Simulation summary

Compound; Symmetry; Method; Bulk elastic modulus [GPa]; observed
B3 ZrC; -; DFT-LDA; 160; ZrC (Fm-3m): bulk modulus 220 GPa (single crystal, 298 K)
HfVO4; R-3m; PET-OMat-S (machine-learned potential); 250; -
Li4GaH4; I4/m; PET-OMat-S (machine-learned potential); 34; -
B3 ZnO; -; SevenNet-l3i5+D3(BJ) (machine-learned potential); 142; ZnO (hexagonal, P63mc): bulk modulus 143.5 GPa (single crystal, 293 K, Reuss value from single-crystal elastic constants)
GaAs; P63/mmc; PET-OMat-S (machine-learned potential); 74; GaAs (cubic, F-43m): bulk modulus 75 GPa
Ca2TiSnO6; Pmm2; MACE-MPA-0 (machine-learned potential); 102; -
PbSi11; P3m1; MACE-MPA-0 (machine-learned potential); 78; -
IrCoAl2; Fm-3m; PET-OMat-S (machine-learned potential); 200; -
α-cristobalite GeO2; -; r2SCAN meta-GGA; 21; GeO2 (P42/mnm): bulk modulus 259 GPa (single crystal, ultrasonics)
Mn; Im-3m; DFT (PBEsol); 308; Mn (I-43m): bulk modulus 131 GPa (powder, X-ray diffraction in a diamond anvil cell to 42 GPa)
monoclinic InSe; -; PET-MAD-S 1.6+D3(BJ) (machine-learned potential); 29; bulk modulus 44 GPa (equation-of-state fit)
CaCd2Sb2; P-3m1; DFT (PBEsol); 46; -
WN; P63/mmc; DFT (PBEsol); 413; WN (P-6m2): bulk modulus 342 GPa (powder, hydrostatic volume compression)
CdZn2Te3; P63mc; Stillinger-Weber (force field); 50; -
zinc-blende AlP; F-43m; SevenNet-l3i5 (machine-learned potential); 86; bulk modulus 95 GPa
ordered In0.6Ga0.4Sb; Cm; PET-MAD-S 1.6+D3(BJ) (machine-learned potential); 46; -
B2 IrAl; Pm-3m; DFT (PBE); 227; -
Fe3CoPdCu; Amm2; EAM (force field); 139; -
L10 PdFe; -; EAM (force field); 175; -
1T-PtTe2; -; rev-vdW-DF2; 61; -
Cd2BeS2Se; P3m1; PET-OMat-S (machine-learned potential); 55; -
Al7PAs6; R3; GFN1-xTB (tight binding); 68; -
PbGe9; Imm2; GFN1-xTB (tight binding); 65; -
Mg4CdCoO6; P-3m1; PET-OMat-S (machine-learned potential); 143; -